Measurements on bulk Mn3P (I-4) find a band gap of 0 eV (a metal, no gap).
Task: estimate the r2SCAN result for the (110) surface of Mn3P [I-4] (12.4 Å thick film).
Answer: computed electronic band gap 0.00 eV